Computed values

According to RS-DDH, MgGa₂SiN₄ in I4̄2m has a computed maximum bandgap in the neighbourhood of the Fermi energy of 4.598 eV and a computed E_gap (HOMO-LUMO) of 4.598 eV. At the HISS level, cubic perovskite SrSiO₃ shows a computed maximum bandgap in the neighbourhood of the Fermi energy of 6.289 eV and a computed E_gap (HOMO-LUMO) of 6.289 eV. According to HSE06, Pd substituting for Bi in Ba2BiTaO6 in C2/m (1 in 4) has a computed maximum bandgap in the neighbourhood of the Fermi energy of 1.692 eV and a computed E_gap (HOMO-LUMO) of 0.000 eV. As measured, Ba2BiTaO6 (R-3) has a band gap of 3.2 eV (film, 40 nm, optical absorption). According to HSE06, Csᵢ× in Cs₂SnCl₆ in P3̄m1 (27-site supercell) has a computed maximum bandgap in the neighbourhood of the Fermi energy of 2.467 eV, a computed E_gap (HOMO-LUMO) of 0.885 eV, a net magnetic moment of the simulation cell (spin only) of 1 μB and a largest local spin magnetic moment μ_spin of 0.296 μB. In the lab, undoped Cs2SnCl6 (vacancy-ordered double perovskite, Fm-3m) shows a band gap of 3.9 eV. According to r²SCAN, Ge substituting for Al in Sc3InAl2N6 in Pmmm (1 in 8) has a computed maximum bandgap in the neighbourhood of the Fermi energy of 0.820 eV and a computed E_gap (HOMO-LUMO) of 0.000 eV. According to HSE06, Nb_Sn in α-SnS in Pnma (1 of 16 replaced) has a computed maximum bandgap in the neighbourhood of the Fermi energy of 0.487 eV, a computed E_gap (HOMO-LUMO) of 0.487 eV, a net magnetic moment of the simulation cell (spin only) of 3 μB and a largest local spin magnetic moment μ_spin of 1.800 μB. When undoped SnS (orthorhombic (GeS-type, Pnma)) is measured, the band gap is 1.16 eV (single crystal, 20 K, x-polarised optical absorption). According to DD-r2SCANH, Cu_Mg (5-fold site) in Mg₃BN₃ in P4/mmm (1 of 24 replaced) has a computed maximum bandgap in the neighbourhood of the Fermi energy of 1.409 eV, a computed E_gap (HOMO-LUMO) of 0.000 eV and a largest local spin magnetic moment μ_spin of 0.306 μB. According to PBE0, Cd substituting for Si (6-fold site) in BaSi4O9 in P-6c2 (1 in 8) has a computed maximum bandgap in the neighbourhood of the Fermi energy of 5.037 eV, a computed E_gap (HOMO-LUMO) of 1.544 eV, a net magnetic moment of the simulation cell (spin only) of 2 μB and a largest local spin magnetic moment μ_spin of 0.261 μB.